Calculated properties

Cd₅OSe₄ (I4/mmm)
functional: MACE-MPA-0 (machine-learned potential)
bulk modulus B: 55 GPa

cubic PTO (Pm3̄m)
functional: DFT (PBEsol)
bulk modulus B: 196 GPa
expt.: PbTiO3 (tetragonal perovskite, P4mm): bulk modulus 85.7 GPa (X-ray diffraction)

ZrSiO4 (F-43m)
functional: DFT (PBE)
bulk modulus B: 102 GPa
expt.: ZrSiO4 (zircon, I41/amd): bulk modulus 234 GPa (single crystal, 298 K, assumed K' of 4; data considered anomalous, high-pressure X-ray diffraction)

TiNbCo₂Si₂ (P2₁/m)
functional: PET-OMat-S (machine-learned potential)
bulk modulus B: 190 GPa

Ta₃IrO₈ (P2/m)
functional: PET-OMat-S (machine-learned potential)
bulk modulus B: 233 GPa

Cs₂NiF₆ (cesium hexafluoronickelate(IV)) (Fm3̄m)
functional: CHGNet 0.3.0 (machine-learned potential)
bulk modulus B: 16 GPa

LiSbSe2 (R-3m)
functional: DFT (PBEsol)
bulk modulus B: 43 GPa

Au₃Zn (Pm3̄m)
functional: DFT (PBE)
bulk modulus B: 130 GPa

Hf₂Zr₂C₃P (R3̄m)
functional: PET-MAD-S 1.6 (machine-learned potential)
bulk modulus B: 190 GPa

MnFePt₆ (Fm3̄m), on the lattice of MnFeNi6
functional: DFT (PBE)
bulk modulus B: 789 GPa

LuIn₃ (Pm3̄m), on the lattice of LaIn3
functional: DFT (PBE)
bulk modulus B: 28 GPa

SiC₇ (P4̄3m)
functional: DFT (PBE)
bulk modulus B: 333 GPa

Al₆Se₇ (P2₁/m)
functional: PET-OMAD-S (machine-learned potential)
bulk modulus B: 48 GPa

InLiSe (P4/mmm)
functional: AM05
bulk modulus B: 26 GPa

LuTl₃ (Pm3̄m)
functional: DFT (PBE)
bulk modulus B: 45 GPa

TiZr2S6 (Immm)
functional: MACE-MPA-0 (machine-learned potential)
remark: doubtful: it relaxed to a cell whose proportions differ from the given one's by over 8%
bulk modulus B: 103 GPa

hexagonal-diamond Ge (P63/mmc)
functional: CHGNet 0.3.0 (machine-learned potential)
bulk modulus B: 52 GPa
expt.: Ge (Fd-3m): bulk modulus 77 GPa (298 K)

BiSbSe₃ (R3m)
functional: PET-OMAD-S+D3(BJ) (machine-learned potential)
bulk modulus B: 49 GPa

fluorite-type lanthanum dihydride (Fm3̄m)
functional: DFT (PBE)
bulk modulus B: 62 GPa
expt.: bulk modulus 66.7 GPa (at room temperature, by high-pressure x-ray diffraction)

Si₇C (P4̄3m)
functional: DFT-LDA
bulk modulus B: 114 GPa

InAlAsSb (Pmm2)
functional: PET-OMAD-S (machine-learned potential)
bulk modulus B: 52 GPa

W2MoO9 (Cmmm)
functional: DFT (PBE)
bulk modulus B: 171 GPa

NbTeF₂ (P4/mmm)
functional: DFT (PBE)
bulk modulus B: 82 GPa

MgCdZn₄O₆ (P2/m)
functional: MACE-MPA-0 (machine-learned potential)
bulk modulus B: 157 GPa

cubic rubidium lead iodide
functional: DFT (PBE)
bulk modulus B: 15 GPa

SnPbSi₂O₈ (Pm)
functional: MACE-MPA-0 (machine-learned potential)
bulk modulus B: 191 GPa

cassiterite (tin dioxide)
functional: MACE-MPA-0+D3(BJ) (machine-learned potential)
bulk modulus B: 183 GPa
expt.: bulk modulus 205 GPa

LaTe (lanthanum monotelluride) (Fm3̄m), on the lattice of LaSe
functional: DFT (PBEsol)
bulk modulus B: 130 GPa
expt.: unstrained LaTe (Fm-3m): bulk modulus 60.6 GPa

elpasolite Rb₂NaYF₆
functional: PET-MAD-S 1.6+D3(BJ) (machine-learned potential)
bulk modulus B: 42 GPa

SnPbSSe (R3m)
functional: DFT-LDA
bulk modulus B: 61 GPa

CuAu-ordered GaP₀.₅As₀.₅ (P4̄m2), on the lattice of Al2PAs
functional: GFN1-xTB (tight binding)
bulk modulus B: 92 GPa

zinc-blende GaSb (F-43m)
functional: r²SCAN+D4
bulk modulus B: 54 GPa
expt.: bulk modulus 56 GPa (zincblende)